K$_{3}$Sb (No. 194) | HSE | calculated energy gap 0.98 eV [experiment: band gap 1.1 eV (α)]
KLiMn2Si4O12 (C2/m) | r2SCAN+U | cell volume per atom 11.8 Å^3/atom [experiment: volume 11.74 Å³/atom (diffraction)]
Ba$_{2}$SrO$_{3}$(103) surface (No. 71) | r²SCAN | surface energy 0.45 J/m²
UZrC$_{2}$ (No. 166) | r²SCAN | calculated energy gap 0.00 eV